DFT results

FeIr2Al4 in P4/mmm was studied in GGA-PBEsol, where its electronic density of states near the Fermi level (within about 0.4 eV) equals 0.354 states/eV per atom and its E − E(I4/mmm ordering) equals -18.04 meV per atom.
Within optB88-vdW, Ti₅W in P6/mmm, hexagonal (remark: doubtful: it includes the strain energy of another functional's geometry) is found to have a ΔEf of 0.04 eV/atom.
LaGa₂ in P6/mmm, hexagonal was studied in AM05, where its frequency of the lowest Γ-point optical mode (negative values denote imaginary frequencies) equals 66.55 cm^-1.
xenon in P6₃/mmc, hexagonal was studied in evGW0@PBEsol, where its computed band-gap energy equals 9.89 eV. Measurements on Xe (solid, Fm-3m) find a band gap of 9.27 eV.
Within LDA, Ru2NiSn3 in Cmmm is found to have a ΔEf of -0.16 eV/atom.
Within MACE-MPA-0 (machine-learned potential), Mg₂SbAs₃ in Cmc2₁, orthorhombic (0.5 GPa) is found to have a volume of 28.2 A^3/atom.
Within GGA-PBEsol, MnNiGe₄ in P4/mmm, tetragonal is found to have a magnetization M of 0.08 μ_B/atom.
InGa7Se7S in P3m1 was studied in r2SCAN+D3(BJ), where its average electron effective mass equals 0.16 m₀.
Within r2SCAN+rVV10, YCoIr₄ in Cmmm, orthorhombic (10 GPa) is found to have an electronic density of states near the Fermi level (within about 0.2 eV) of 1.198 states/eV per atom.
Within HSE06+D3(BJ), C26H8Br2F14N2O4 in P-1 is found to have a bulk modulus of 9 GPa.
cinnabar (HgS) in P3221 (at 1.5 GPa) was studied in optPBE-vdW, where its volume equals 24.5 A^3/atom. Experiment gives HgS (P3221) at ambient pressure a volume of 23.55 Å³/atom (diffraction).
Within HSE06, cubic strontium ferrate(IV) ((001) plane strained biaxially by -1%) is found to have a computed band-gap energy of 0.00 eV. In experiments on SrFeO3 (Pm-3m), the band gap is 0.0 eV (film, ellipsometry).
Within r²SCAN, YLu₂TaO₇ in Cmcm, orthorhombic is found to have a computed band-gap energy of 3.76 eV.
NiPtF6 in P312 was studied in GGA-PBEsol, where its ΔEf equals -1.45 eV/atom.
Na2MnSnSe4 in I-4 (-1.2% uniaxial strain along [001]) was studied in PET-OMat-S (machine-learned potential) (remark: doubtful: it relaxed to a cell whose proportions differ from the given one's by over 8%), where its volume equals 30.0 A^3/atom.
C₂₄H₁₆F₄I₂N₂ in P-1, triclinic was studied in MS-PBEl (remark: doubtful: the k-points may have missed a band edge, or a crossing of bands), where its average electron effective mass equals 7.34 m₀.